Computed values

When Co₁₃Ge₃ (Pm3̄m) is calculated with DFT-r2SCAN, the mean atomic volume is 11.3 Å³ per atom. We ran DFT-r2SCAN on ZnPtSeO6 (P312) and found that its mean atomic volume is 10.6 Å³ per atom. When Lu₂ZrSbO₄ (P4/mmm) is calculated with DFT-r2SCAN, the mean atomic volume is 15.4 Å³ per atom. Experiment gives B2O3 (P3121) a volume of 9.05 Å³/atom (diffraction). When B2O3 (R3m) is calculated with DFT-r2SCAN, the mean atomic volume is 14.3 Å³ per atom.